DFT results

Crystal; Symmetry; Case; measured; Method; Remark; Highest phonon wavenumber at q = 0 (without LO–TO splitting) [cm-1]
LiO2Cl; Cmcm; at 1 GPa; -; rVV10; without LO-TO splitting; 774
GaTe; R-3m; +1.5% uniaxial strain along [11-20]; unstrained GaTe (monoclinic layered, C2/m): highest zone-centre phonon 280 cm⁻¹ (300 K, Raman spectroscopy); r2SCAN+D3(BJ); without LO-TO splitting; 289
ordered Sc0.5Al0.5N; R3m; (0001)-plane biaxial strain: +3%, cell clamped out of plane; -; PET-OMAD-S (machine-learned potential); without LO-TO splitting; 645
Hf2MgNSc; P4/mmm; -; -; HSE06; without LO-TO splitting; 536
TaRuCo; P63/mmc; at 6 GPa; -; PBEsol; without LO-TO splitting; 281
Br2ClY; P1; -; -; PET-OMat-S+D3(BJ) (machine-learned potential); without LO-TO splitting; 259
ordered ZnS0.75Te0.25; P-4m2; -; -; PBEsol; without LO-TO splitting; 312
Ge2Re3Sn; P6/mmm; -; -; HSE12s; without LO-TO splitting; 275
CdPb4STe4; R-3m; uniaxial [1-100] strain of +3%; -; PBEsol; without LO-TO splitting; 183
HfZrTi2Si4; Pm; -; -; PBEsol; without LO-TO splitting; 437
NbRu6Si4W; I4/mmm; pressure: 2 GPa; -; r2SCAN; without LO-TO splitting; 429
Al7As5Sb2; R3m; at 6 GPa; -; r2SCAN; without LO-TO splitting; 418